First-principles data

Mn2RuGa [P4/mmm] / WC (remark: not the ground state) / average volume per atom 12.7 A^3/atom
sulfur dioxide [#41], at 3 GPa / rev-vdW-DF2 / average volume per atom 14.6 A^3/atom [experiment: SO2 (Aea2) at ambient pressure: volume = 18.45 Å³/atom (143 K, diffraction)]
ordered HgS0.25Se0.25Te0.5 [#82], +0.8% biaxial strain in the (100) plane / Stillinger-Weber (force field) / average volume per atom 30.1 A^3/atom
ordered HgSe0.125Te0.875 [#25], -1.2% biaxial strain in the (001) plane / Stillinger-Weber (force field) / average volume per atom 32.7 A^3/atom
TaMn2S6 [#12], spins ferromagnetic / rev-vdW-DF2 / average volume per atom 17.9 A^3/atom
MgSnCSe [Pmm2] / MACE-MPA-0 (machine-learned potential) / average volume per atom 20.6 A^3/atom
rock salt nickel oxide, -0.8% biaxial strain in the (001) plane / rigid-ion Morse (force field) (remark: not the ground state) / average volume per atom 9.1 A^3/atom [experiment: unstrained NiO (Fm-3m): volume = 9.08 Å³/atom (diffraction)]
Cu2AgIn4 [#166] / HISS / average volume per atom 21.0 A^3/atom